Simulation summary

## gallium arsenide, +3% axial strain in the [001] direction
GGA-PBE results
volume per atom: 24.1 Å³/atom
expt.: unstrained GaAs (F-43m): volume = 22.59 Å³/atom (diffraction)

## L12 Pd3Au
PET-OMAD-S (machine-learned potential) results
volume per atom: 15.1 Å³/atom

## γ-CuTi-type AgTi, +3% isotropic strain within the (001) plane
revPBE results
volume per atom: 18.4 Å³/atom
expt.: unstrained AgTi (P4/mmm): volume = 17.17 Å³/atom (diffraction)

## RuCuNb2 (space group P4/mmm)
PW91 results
volume per atom: 15.8 Å³/atom

## α-GeTe (space group R3m), +1.6% biaxial strain in the (0001) plane
SCAN results
volume per atom: 26.9 Å³/atom
expt.: unstrained GeTe (Fm-3m): volume = 26.81 Å³/atom (diffraction)

## PtMo2W (space group P4/mmm)
GGA-PBEsol results
volume per atom: 15.2 Å³/atom

## FeSi-type AlPt, P = 5 GPa
LDA results
volume per atom: 13.8 Å³/atom

## Ti3ZrN4 (space group Pm-3m)
GGA-PBEsol results
volume per atom: 10.0 Å³/atom

## zinc-blende cadmium selenide, P = 2 GPa
PET-OMat-S (machine-learned potential) results
volume per atom: 28.7 Å³/atom
expt.: CdSe (P63mc) at ambient pressure: volume = 28.05 Å³/atom (diffraction)

## rock-salt sodium bromide, +1% axial strain in the [001] direction
MACE-MPA-0 (machine-learned potential) results
volume per atom: 27.8 Å³/atom
expt.: unstrained NaBr (Fm-3m): volume = 26.64 Å³/atom (diffraction)

## Ga2Y (space group P6/mmm), P = 4 GPa
PET-OMat-S (machine-learned potential) results
volume per atom: 19.9 Å³/atom
expt.: Ga2Y (P6/mmm) at ambient pressure: volume = 21.05 Å³/atom (diffraction)

## LaZn5 (space group P6/mmm)
LDA results
volume per atom: 16.7 Å³/atom
expt.: volume = 18.36 Å³/atom (296 K, diffraction)

## 2H-SnS2 (space group P-3m1), +1% biaxial strain in the (0001) plane
SevenNet-l3i5+D3(BJ) (machine-learned potential) results
volume per atom: 22.8 Å³/atom

## Mo (space group Im-3m), +3% uniaxial strain along [111]
GGA-PBEsol results
volume per atom: 15.5 Å³/atom
expt.: unstrained Mo (Im-3m): volume = 15.58 Å³/atom (diffraction)

## altaite (lead telluride)
GGA-PBE results
volume per atom: 35.3 Å³/atom
expt.: volume = 33.60 Å³/atom (diffraction)

## β-brass (ZnCu) (space group Pm-3m), P = 4 GPa
PBE+D3 results
volume per atom: 12.1 Å³/atom
expt.: ZnCu (Pm-3m) at ambient pressure: volume = 12.77 Å³/atom (diffraction)

## LiMgPdSb (space group F-43m)
PET-OMAD-S (machine-learned potential) results
volume per atom: 16.9 Å³/atom

## zinc selenide, P = 2 GPa
Stillinger-Weber (force field) results
volume per atom: 22.1 Å³/atom
expt.: ZnSe (F-43m) at ambient pressure: volume = 22.76 Å³/atom (diffraction)

## hexagonal diamond silicon (space group P63/mmc)
modified Tersoff (force field) results
volume per atom: 20.1 Å³/atom
expt.: Si (Fd-3m): volume = 20.02 Å³/atom (300 K, diffraction)

## rock-salt ScN (space group Fm-3m), +1% uniaxial strain along [001]
GGA-PBE results
volume per atom: 11.5 Å³/atom
expt.: unstrained ScN (Fm-3m): volume = 10.94 Å³/atom (diffraction)

## Zn2SeTe (space group R3m)
GGA-PBEsol results
volume per atom: 25.2 Å³/atom

## Zn2MgTe3 (space group P3m1)
LDA results
volume per atom: 28.4 Å³/atom

## O3-sodium cobalt oxide
PET-OMat-S (machine-learned potential) results
volume per atom: 9.6 Å³/atom

## zinc-blende cadmium sulfide
GGA-PBEsol results
volume per atom: 24.7 Å³/atom
expt.: volume = 24.81 Å³/atom (diffraction)

## lithium arsenide (space group P63/mmc), +3% axial strain in the [0001] direction
GGA-PBEsol results
volume per atom: 16.4 Å³/atom
expt.: unstrained Li3As (P63/mmc): volume = 16.27 Å³/atom (diffraction)

## zinc-blende SiGe (space group F-43m), at 2 GPa
GFN1-xTB (tight binding) results
volume per atom: 22.6 Å³/atom

## Y2InN3 (space group P-3m1)
PET-OMat-S (machine-learned potential) results
volume per atom: 14.1 Å³/atom

## cesium silver antimony chloride double perovskite, P = 6 GPa
r²SCAN results
volume per atom: 26.6 Å³/atom
expt.: Cs2AgSbCl6 (Fm-3m) at ambient pressure: volume = 30.32 Å³/atom (213 K, diffraction)

## potassium peroxide (space group P63/mmc)
revPBE+D3 results
remark: doubtful: it relaxed to a cell whose proportions differ from the given one's by over 8%
volume per atom: 18.6 Å³/atom
expt.: KO (Cmce): volume = 19.10 Å³/atom (diffraction)

## 1T-tin diselenide
PET-OMat-S+D3(BJ) (machine-learned potential) results
volume per atom: 25.7 Å³/atom
expt.: volume = 25.74 Å³/atom (diffraction)

## cadmium telluride
GGA-PBE results
volume per atom: 36.3 Å³/atom
expt.: volume = 34.01 Å³/atom (diffraction)

## Cd5Mg (space group P-62m)
GGA-PBEsol results
volume per atom: 20.7 Å³/atom